Calculated properties

optB88-vdW run on diindium monoxide (In2O) (Pn-3m) finished: volume per atom = 24 Å³/atom
rigid-ion Morse (force field) run on polar orthorhombic zirconium(IV) oxide, -1.5% uniaxial strain parallel to [010] finished: volume per atom = 11 Å³/atom [experiment: unstrained ZrO2 (Pca21): volume 11.28 Å³/atom (diffraction)]
DFT (PBE) run on Sn2NiAu (P-6m2), -3.6% biaxial strain parallel to (0001) finished: volume per atom = 20 Å³/atom
DFT (PBE) run on Cd4SSe3 (Pm) finished: volume per atom = 29 Å³/atom
DFT (PBE) run on Cs2ScInF6 (Fm-3m) finished: volume per atom = 21 Å³/atom
DFT (PBEsol) run on GaAlSb2 (P3m1), +1% biaxial strain in the (11-20) plane finished: volume per atom = 29 Å³/atom
PET-OMAD-S (machine-learned potential) run on ordered Mo0.5W0.5N (P-3m1) finished: volume per atom = 10 Å³/atom
PET-OMat-S (machine-learned potential) run on BiCsO3 (Pm-3m) finished: volume per atom = 17 Å³/atom
SevenNet-0 (machine-learned potential) run on V3MoO8 (Cm) finished: volume per atom = 13 Å³/atom
CHGNet 0.3.0 (machine-learned potential) run on CuNi2O4 (Fd-3m) finished: volume per atom = 10 Å³/atom
GFN1-xTB (tight binding) run on Si2GeN4 (P1), -0.5% uniaxial strain along [010] finished: volume per atom = 12 Å³/atom
rev-vdW-DF2 run on ReMo3S4Te4 (Pm) finished: volume per atom = 21 Å³/atom
DFT (PBEsol) run on FeB2N3 (R32), NSP calculation finished: volume per atom = 9 Å³/atom
PET-OMAD-S (machine-learned potential) run on T-YTaO4 (I41/a) finished: volume per atom = 12 Å³/atom [experiment: YTaO4 (P2/c): volume 12.25 Å³/atom (diffraction)]
PET-MAD-S 1.6 (machine-learned potential) run on Al2Nb3TiC2 (P3m1), +1.2% biaxial strain parallel to (0001) finished: volume per atom = 15 Å³/atom
DFT (r2SCAN) run on Bi2Al4AsSb (P-42m) finished: volume per atom = 29 Å³/atom